## rhombohedral LiSbO2 (space group R-3m)
PBE results
volume: 13 Å³ per atom

## monoclinic InGa2AlAs4 (indium gallium aluminum arsenide) (space group Cm), -1.5% uniaxial strain along [001]
LDA results
hole mass (harmonic mean over directions): 0.094 m_e
energy relative to the unstrained cell: 1.778 meV/atom
uniaxial stress, positive in tension: -1.556 GPa

## Fe2Co3Ni2 (space group I4mm), +3.6% uniaxial strain along [110]
PBE results
mean transverse strain: -1.406 %

## monoclinic SnY2SiO7 (space group Cm)
r2SCAN+rVV10 results
theoretical band gap: 4.4 eV

## Cu3Au-type InPt3, -1.6% biaxial strain in the (111) plane
SevenNet-l3i5 (machine-learned potential) results
energy relative to the unstrained cell: 7.463 meV/atom
mean in-plane stress, positive in tension: -4.710 GPa

## hexagonal Mo2Ti2C3Si (space group P6_3/mmc)
SevenNet-0 (machine-learned potential) results
energy of formation: -0.5 eV per atom

## orthorhombic GaInAsSb (space group Pmm2)
MACE-MPA-0 (machine-learned potential) results
remark: without LO-TO splitting
top optical phonon: 212 cm⁻¹

## rhombohedral Ti2NiCoCa6O12 (space group R32)
PBEsol results
lattice constant a: 9.199 Å
lattice constant c: 10.48 Å
density: 4.188 g/cm³
mean distance to the nearest neighbour: 2.059 Å

## L10 FePd, spins alternating (001) planes
PBE results
remark: doubtful: it includes the strain energy of another functional's geometry
energy relative to the ferromagnetic start: 75.19 meV per Fe atom

## rock-salt ZnO
HSEsol results
theoretical band gap: 2.6 eV
observed: ZnO (P63mc): band gap = 3.44 eV

## orthorhombic Pt3PdSi4 (platinum palladium silicide) (space group Pmc2_1), -1.5% uniaxial strain along [100]
PBEsol results
lattice constant a: 3.519 Å
lattice constant b: 11.98 Å
lattice constant c: 5.600 Å
density: 11.31 g/cm³
mean distance to the nearest neighbour: 2.427 Å
shortest distance from Pd to its first shell of neighbours: 2.437 Å

## B19 PdTi (space group Pmma)
PET-MAD-S 1.6 (machine-learned potential) results
lowest optical phonon at the zone centre (negative if imaginary): 86.49 cm⁻¹

## rhombohedral Au (space group R-3m)
EAM (force field) results
remark: without LO-TO splitting
top optical phonon: 111 cm⁻¹

## monoclinic PbTiTa2Se8 (lead titanium tantalum selenide) (space group Cm), +2.4% biaxial strain in the (001) plane
PBEsol results
energy relative to the unstrained cell: 9.013 meV/atom
mean in-plane stress, positive in tension: 2.283 GPa

## trigonal LaYSc2O6 (lanthanum yttrium scandium oxide) (space group P3m1)
revTPSS results
theoretical band gap: 3.7 eV

## ZnTe (zinc telluride), -1.2% biaxial strain in the (001) plane
BLYP+D3 results
volume: 29 Å³ per atom
observed: unstrained ZnTe (F-43m): volume = 28.22 Å³/atom (diffraction)

## tetragonal Y2PdInSn4 intermetallic (space group P4/mmm), -1.5% uniaxial strain along [110]
PBEsol results
lattice constant a: 4.581 Å
lattice constant c: 8.688 Å
density: 7.961 g/cm³
mean distance to the nearest neighbour: 3.100 Å
shortest distance from Y to its first shell of neighbours: 3.065 Å
longest distance from Y to its first shell of neighbours: 3.273 Å

## ScLuO3 (space group R-3c)
PBEsol results
mean electron mass: 0.64 electron masses

## cubic AlLaO3, +1.6% uniaxial strain along [111]
PBE results
volume: 11 Å³ per atom
observed: unstrained AlLaO3 (Pm-3m): volume = 11.11 Å³/atom (diffraction)

## trigonal Zn2Cd2S3Se (space group P3m1), +0.5% biaxial strain in the (0001) plane
MACE-MPA-0 (machine-learned potential) results
lowest optical phonon at the zone centre (negative if imaginary): 18.76 cm⁻¹

## Nb2CuAl (space group Pmmm)
PET-MAD-S 1.6 (machine-learned potential) results
remark: without LO-TO splitting
top optical phonon: 346 cm⁻¹

## orthorhombic P2TeO8 (space group Pnnm), started as P21/c
HSE06@PBE results
theoretical band gap: 1.6 eV

## triclinic GaScGeSiO7 (space group P1), -3% biaxial strain in the (001) plane, other dimensions held
optB88-vdW results
mean electron mass: 0.51 electron masses

## rhombohedral Ag3Cu3GaSb (silver copper gallium antimonide) (space group R3m)
LAK results
remark: doubtful: it includes the strain energy of another functional's geometry
energy of formation: 0.2 eV per atom